Q: What does LDA give for the (001) surface of AgFeAs [P4/nmm] (6.1 Å film) (remark: doubtful)?
A: The DOS near E_F (about ±0.2 eV) is 0.528 states/eV per atom.

Q: What does GGA-PBEsol give for Al_Pb (site 1 of 2) in tetragonal Cd1 Pb4 Se5 [I4/mmm] (x_Al = 12.5%)?
A: The unit cell dimension a is 4.214 angstrom, the lattice constant c is 29.70 angstrom, the average nearest-neighbor distance at the 6-coordinate dopant site is 2.853 angstrom and the volume change per atom is -3.568 %.

Q: What does revPBE+D3 give for tetragonal Cd2 Hg1 Se1 Te2(1 0 0) surface [I-4m2] (film 6.9 angstroms in thickness)?
A: The calculated band gap is 1.08 eV.

Q: What does LDA give for trigonal S1 Se2 Sn3(10-10) surface [P-3m1] (film 10.8 angstroms in thickness)?
A: The valence band maximum below the vacuum level is 4.81 eV.

Task: estimate the GGA-PBEsol result for C_N in titanium mononitride (TiN) (1 of 16 replaced).
Answer: DOS near E_F (about ±0.4 eV) 0.388 states/eV per atom

Q: What does GGA-PBEsol give for the (0 0 1) facet of tetragonal bismuth(III) arsenate (BiAsO4) [I41/a] (film 11.6 angstroms in thickness)?
A: The calculated min. direct gap is 2.710 eV.

Q: What does GGA-PBE give for a (11-20) film of InGaAlAs3 (about 8 Å thick (on the ordered crystal's own axes), with N for the outermost As)?
A: The valence band maximum below the vacuum level is 4.97 eV.

Task: estimate the MACE-MPA-0 (machine-learned potential) result for orthorhombic aluminium tantalate (AlTaO4) [Cmmm].
Answer: atomic volume 10.6 Å³ per atom
In the lab, AlTaO4 (C2/m) shows a volume of 11.73 Å³/atom (diffraction).

Task: estimate the GGA-PBEsol result for Zr_Ta in orthorhombic C4 Hf1 Nb1 Ta2 [Cmmm] (x_Zr = 25%).
Answer: DOS near E_F (about ±0.4 eV) 0.303 states/eV per atom

Task: estimate the LDA result for orthorhombic Nb1 Si4 Ti1 [Amm2] (remark: doubtful: it includes the strain energy of another functional's geometry).
Answer: E_form -0.58 eV/atom

Q: What does GGA-PBEsol give for neutral H_i in cadmoselite (cadmium selenide) (selenium-rich, 36 atoms/cell)?
A: The E_form is 1.63 eV.

Q: What does GGA-PBE give for a neutral Tl vacancy in CsCl-type CaTl [Pm-3m] (32-atom cell, Tl-rich) (remark: doubtful)?
A: The E_form is 1.07 eV.

Q: What does GGA-PBEsol give for tetragonal Mo1 Ni4(0 0 1) surface [I4/m] (film 3.5 angstroms in thickness)?
A: The WF is 4.99 eV.

Q: What does HSE06@PBE give for cubic H6 Li1 Na1 Si1(1 1 0) surface [F-43m] (film 10.0 angstroms in thickness)?
A: The valence band maximum below the vacuum level is 5.48 eV.

Q: What does BLYP give for a neutral Na-on-Al antisite in NaAlSi [P4/nmm] (24-atom cell)?
A: The DOS near E_F (about ±0.4 eV) is 0.247 states/eV per atom.

Task: estimate the GGA-PBEsol result for monoclinic As1 O7 P1 Si1 [P21].
Answer: orientationally averaged effective hole mass (harmonic average) 2.362 m_0 and formation energy referenced to the P21/c phases of SiP2O7 and SiAs2O7 6.656 meV/atom

Q: What does GGA-PBE give for monoclinic Mo1 Ni4 V1 [C2/m]?
A: The unit cell dimension a is 4.451 angstrom, the length of lattice vector b is 7.658 angstrom, the lattice constant c is 4.449 angstrom, the mass density is 8.866 g/cm³, the mean nearest-neighbor separation is 2.537 angstrom and the β angle of the conventional unit cell is 109.4 degrees.

Task: estimate the GGA-PBEsol result for Cd_Tl in triclinic Bi1 Sb1 Te4 Tl2 [P-1] (1 of 8 replaced).
Answer: unit cell dimension a 4.452 angstrom, length of lattice vector b 7.765 angstrom, lattice constant c 7.979 angstrom, average nearest-neighbor distance at the 6-coordinate dopant site 3.158 angstrom and volume change per atom -1.825 %

Q: What does GGA-PBEsol give for Ru2RhCo2 [R3m] (remark: doubtful)?
A: The net spin moment is 0.42 μB/atom.

Task: estimate the GGA-PBE result for a 2D form of monoclinic ordered W0.5Mo0.5SSe [Pm] (2 monolayers).
Answer: valence band maximum below the vacuum level 5.19 eV

Q: What does PBE+D3(BJ) give for half-Heusler magnesium silver antimonide(1 1 0) surface (film 6.9 angstroms in thickness)?
A: The WF is 4.38 eV.

Q: What does LDA give for orthorhombic Hf1 S3 Sn1(0 1 0) surface [Pnma] (film 3.7 angstroms in thickness)?
A: The EA is 4.46 eV.

Task: estimate the WC result for Hg_Cu in cubic copper(I) oxide (Cu2O) [Pn-3m] (1 of 16 replaced) (remark: doubtful).
Answer: total spin moment per cell 0.004 Bohr magnetons and largest atomic spin magnetic moment 0.001 Bohr magnetons

Task: estimate the PBE+D3(BJ) result for P_S in trigonal ordered WS0.5Se1.5 [P-3m1] (x_P = 16.7%).
Answer: unit cell dimension a 3.252 angstrom, lattice constant c 24.98 angstrom, average nearest-neighbor distance at the 3-coordinate dopant site 2.427 angstrom and volume change per atom -0.565 %